At the MACE-MPA-0 (machine-learned potential) level, Cr1 N1 in I4/mmm (external pressure of 5 GPa) shows a mean atomic volume of 8 Å³/atom. Experimentally, Cr1 N1 (Fm-3m) at ambient pressure has a volume of 8.92 Å³/atom (diffraction).